When zinc-blende aluminum arsenide (F-43m, cubic) (+1% equibiaxial strain in (001)) is calculated with DFT-PBE, the average volume per atom is 23.8 Å3/atom. Experiment gives unstrained AlAs (F-43m) a volume of 22.67 Å³/atom (diffraction).